With BLYP, we obtain for phenakite-type Li₂BeF₄ a computed E_g (direct) of 7.71 eV.
Calculations on Ba₂YInSe₅ (Cmc2₁, no. 36) with r2SCAN+rVV10 yield an enthalpy of formation of -1.9 eV/atom.
With BEEF-vdW, we obtain for CdCl2-type NiI₂ (R-3m, no. 166) a cell parameter a of 4.012 angstrom and a unit-cell edge length c of 20.959 angstrom. When it is measured, a = 3.9 Å (rhombohedral layered, hexagonal setting, XRD).
With optB88-vdW, we obtain for H₄B₂O₄ (P2₁/c, no. 14) a volume of 9 Å³ per atom. When it is measured, the volume is 8.98 Å³/atom (273 K, diffraction).
With RPA, we obtain for malayaite (CaSnSiO₅) (single point on the r2SCAN geometry) (remark: Reuss's bound; only a stand-in for this quantity) a bulk elastic modulus of 123 GPa.
Calculations on type-I clathrate K₄Si₂₃ with r2SCAN0 yield a cell parameter a of 10.252 angstrom. In experiments on it, a = 10.275 Å (clathrate I).
With HSE06, corrected for spin-orbit coupling, we obtain for Mn₃Ta₂O₈ (I4₁/a, no. 88) an enthalpy of formation of -2.5 eV/atom.
With G0W0 and the Bethe-Salpeter equation, for the lowest exciton, which may be dark or indirect, we obtain for rock-salt RbF (Fm-3m) (on the r2SCAN structure) (remark: estimated for the indirect exciton, with the direct one at 8.57 eV) a computed optical bandgap (E_g^opt) of 8.47 eV. In experiments on RbF (Fm-3m), the band gap is 10.3 eV (NaCl structure).
Calculations on alpha-Fe₂O₃ with DFT-HSE06 yield an elastic constant C33 of 329 GPa, an elastic constant C44 of 88.4 GPa and an elastic constant C66 of 97.5 GPa. When it is measured, the C33 is 299.2 GPa (single crystal, 298 K, ultrasonic), the C44 is 85.69 GPa (hematite, single crystal, 298 K) and the C66 is 93.5 GPa (hematite, single crystal).
With MS2, we obtain for L10 FePt (P4/mmm) an enthalpy of formation of -0.3 eV/atom. In the lab, it shows a formation enthalpy of -45.9 kJ/mol (give or take 0.02).
With r2SCAN+D4, we obtain for Hf₂InC MAX phase a volume of 17 Å³ per atom.
Calculations on L12-ordered CoPt₃ with HSE06+D3 yield an enthalpy of formation of -0.3 eV/atom.
Calculations on CuCrO2 (R-3m) with PBE0 yield a frequency of the highest optical mode at Γ with LO–TO splitting of 780 cm^-1.
Calculations on chalcopyrite ZnGeP2 (I-42d) with optB86b-vdW yield a cell parameter a of 5.466 angstrom and a unit-cell edge length c of 10.772 angstrom. As measured, it has a = 5.47, c = 10.73 Å (chalcopyrite).
Calculations on PrRu₄P₁₂ (Im-3, no. 204) with DFT-r2SCAN yield an enthalpy of formation of -0.7 eV/atom.
Calculations on hexagonal YAlO₃ with DFT (LDA) yield an enthalpy of formation of -3.6 eV/atom. In experiments on YAlO3 (perovskite, Pnma), the formation enthalpy is -3.7589 eV/atom (298 K).
With HSE06+D3, we obtain for SmNbO4 (C2/c) a static k value of 19. Experimentally, it has a static permittivity of 17.3 (polycrystal, 95.6% dense, Hakki-Coleman microwave resonator).
Calculations on Nb (Im-3m) with DFT-r2SCAN yield a magnetic moment of 0.0 μ_B/atom.
Calculations on Co₂FeSi (Fm-3m, no. 225) with DFT-PBE yield a volume of 11 Å³ per atom.
With BEEF-vdW, we obtain for BaMgF₄ (Cmc2₁, no. 36) a bulk elastic modulus of 55 GPa. In the lab, it shows a bulk modulus of 60.65 GPa (orthorhombic, 293 K, adiabatic, Hill average of measured single-crystal constants, ultrasonic pulse).
With RPBE, we obtain for Ba3ZnSb2O9 (P63/mmc) (remark: of the electrons alone, at long wavelengths) a n of 2.08 and a birefringence Δn of 0.0484.
With BLYP, we obtain for Bi4Ge3O12 (I-43d) a shear modulus (isotropic average) of 36.5 GPa, an E (polycrystalline average) of 84.1 GPa, an isotropic transverse contraction ratio of 0.151, an elastic constant C11 of 90.0 GPa, an elastic constant C12 of 15.2 GPa and an elastic constant C13 of 15.2 GPa. Experimentally, it has a C11 of 115.8 GPa (single crystal, 298 K) and a C12 of 27 GPa (single crystal, 298 K).
With r2SCAN+D4, we obtain for body-centered cubic Li a cell parameter a of 3.472 angstrom. In experiments on it, a = 3.51 Å (298 K).
Calculations on cubic CrN with DFT-PBE yield a computed E_g of 0.0 eV.